Calculated properties

Experimentally, Cr3C2 (Pnma) has a volume of 8.98 Å³/atom (diffraction). With optB88-vdW, we obtain for Cr3C2 (space group Pnma) a volume of 9 A^3/atom.
In the lab, BaSe (Fm-3m) shows a volume of 35.94 Å³/atom (diffraction). With r2SCAN meta-GGA, we obtain for rock-salt BaSe a volume of 37 A^3/atom.
Measurements on BiI3 (R-3) find a formation enthalpy of -150.7 kJ/mol (298 K). With r2SCAN meta-GGA, we obtain for rhombohedral BiI3 (space group R-3) a heat of formation of -0.5 eV/atom.
Calculations on α-CoI₂ with DFT-LDA yield a total magnetic moment per atom of 0.3 Bohr magnetons per atom.
Calculations on NbRh3 (space group Pm-3m) with OFR2 yield a bulk modulus of 279 GPa.
Measurements on Ti2AlC (P63/mmc) find a Debye temperature of 741 K (polycrystal, from elastic constants, resonant ultrasound spectroscopy). Calculations on H-phase Ti₂AlC with HSEsol yield a θD of 785 K.
With r2SCAN meta-GGA, we obtain for RuB2-type OsB₂ a C33 of 790 GPa, a C44 of 190 GPa and a C66 of 206 GPa.
In experiments on Nb3Br8 (R-3m), the optical gap is 0.37 eV (layer-dimerized low-temperature phase, single crystal, FTIR transmission spectroscopy). With vdW-DF3-opt2, we obtain for Nb3Br8 (space group R-3m) a calculated lowest direct bandgap of 0.06 eV.
Calculations on SrCd₂Sb₂ (space group No. 164) with RPBE yield a calculated energy gap of 0.0 eV.
In experiments on IrGe (Pnma), a = 5.6, b = 3.494, c = 6.287 Å (295 K, powder X-ray diffraction, on the paper's own axes). With r2SCANh, we obtain for IrGe (space group Pnma) a unit-cell edge length a of 5.567 Å, a lattice parameter b of 3.533 Å and a length of lattice vector c of 6.282 Å.
In experiments on RhGa3 (P42/mnm), the formation enthalpy is -179.6 kJ/mol (powder, high-temperature direct synthesis calorimetry). With DFT (PBE), we obtain for RhGa₃ (space group No. 136) a heat of formation of -0.4 eV/atom.
Calculations on LuFe₂O₄ (space group No. 166) with DFT-LDA yield a heat of formation of -2.2 eV/atom.
With PBE0, we obtain for FeOCl (space group No. 59) (remark: in its own antiferromagnetic order) a total magnetic moment per atom of 0.0 Bohr magnetons per atom.
When BaCu2GeS4 (P3121) is measured, the band gap is 2.47 eV (powder). With DD-r2SCANH with spin-orbit coupling, we obtain for BaCu₂GeS₄ (space group No. 152) (at the r²SCAN equilibrium geometry) a calculated energy gap of 2.5 eV.
With BEEF-vdW, we obtain for CrOCl (space group No. 59) a G_iso of 25.0 GPa, an E (polycrystalline average) of 61.9 GPa, an isotropic Poisson ratio ν of 0.238, a C11 of 158 GPa, a C12 of 32.0 GPa and a C13 of 11.0 GPa.
Measurements on Ba8Sn4S15 (Pca21) find a band gap of 2.31 eV (orthorhombic). Calculations on Ba₈Sn₄S₁₅ (space group No. 29) with HSE06 hybrid DFT yield a calculated lowest direct bandgap of 2.98 eV.
In experiments on CaMgSiO4 (Pnma), the volume is 12.20 Å³/atom (diffraction). Calculations on monticellite (CaMgSiO₄) with BLYP yield a volume of 13 A^3/atom.
When NbS2Cl2 (C2/m) is measured, a = 6.278, b = 11.091, c = 6.693 Å (crystal structure determination, on the paper's own axes). Calculations on NbS₂Cl₂ (space group No. 12) with optB86b-vdW yield a unit-cell edge length a of 6.246 Å, a lattice parameter b of 11.107 Å, a length of lattice vector c of 6.662 Å and an interaxial angle β of 110.98 °.
As measured, GdPd (Cmcm) has a formation enthalpy of -165 kJ/mol (by direct synthesis calorimetry). With HSEsol, we obtain for GdPd (space group No. 63) a heat of formation of -0.9 eV/atom.
With r2SCAN meta-GGA, we obtain for β′-Ni₂TiAl a volume of 12 A^3/atom.
In experiments on KCl (Fm-3m), a = 6.29 Å (298 K). Calculations on rock-salt KCl (space group Fm-3m) with PBE0 yield a unit-cell edge length a of 6.340 Å.
Measurements on Hg2SO4 (P2/c) find a formation enthalpy of -1.0986 eV/atom (298 K). Calculations on Hg2SO4 (space group P2/c) with r2SCAN meta-GGA yield a heat of formation of -1.1 eV/atom.
Experimentally, Al (Fm-3m) has a volume of 16.41 Å³/atom (diffraction). With revTPSS, we obtain for Al (space group No. 225) a volume of 16 A^3/atom.
Experiment gives PbTe (Fm-3m) a shear modulus of 22.6 GPa, a Young's modulus of 56 GPa (cubic, 293 K, polycrystal average from single-crystal data), a Poisson's ratio of 0.27 (cubic, 293 K, polycrystal average from single-crystal data), a C11 of 107.95 GPa (altaite, 298 K) and a C12 of 7.7 GPa (altaite, 298 K). Calculations on rock-salt PbTe (space group Fm-3m) with optB86b-vdW yield a G_iso of 25.8 GPa, an E (polycrystalline average) of 64.3 GPa, an isotropic Poisson ratio ν of 0.247, a C11 of 120 GPa, a C12 of 3.5 GPa and a C13 of 3.5 GPa.
In the lab, Fe2VSn (Fm-3m) shows a = 5.959 Å (diffraction). With PBE0, we obtain for full-Heusler Fe₂VSn a unit-cell edge length a of 6.101 Å.
In experiments on ZnGa2O4 (Fd-3m), the refractive index is 1.948 (spinel, single crystal, at 600 nm, ellipsometry). Calculations on ZnGa₂O₄ spinel (after r2SCAN+rVV10 structural relaxation) with r2SCAN meta-GGA (remark: of the electrons alone, at long wavelengths) yield a refraction index of 1.96 and a Δn of 0.000.
With AM05, we obtain for MnNi (space group No. 123) (remark: in its own antiferromagnetic order) a total magnetic moment per atom of 0.0 Bohr magnetons per atom.
Experiment gives BiOI (P4/nmm) a volume of 24.34 Å³/atom (295 K, diffraction). With r2SCAN0, we obtain for tetragonal BiOI (space group P4/nmm) a volume of 25 A^3/atom.
With RPBE, we obtain for barringerite (Fe₂P) a C33 of 297 GPa, a C44 of 101 GPa and a C66 of 96.3 GPa.
In the lab, AgCd2GaS4 (Pmn21) shows a band gap of 2.15 eV (300 K). With HSE06 with spin-orbit coupling, we obtain for AgCd2GaS4 (space group Pmn21) (on the r2SCAN structure) a calculated energy gap of 2.2 eV.
Calculations on YMnO₃ (space group No. 185) with HSE06 hybrid DFT yield a heat of formation of -2.9 eV/atom.
As measured, GdAlO3 (Pnma) has a bulk modulus of 191 GPa (orthorhombic perovskite, single crystal, single-crystal XRD). With r2SCAN+D3, we obtain for GdAlO3 perovskite (space group Pnma) a bulk modulus of 208 GPa.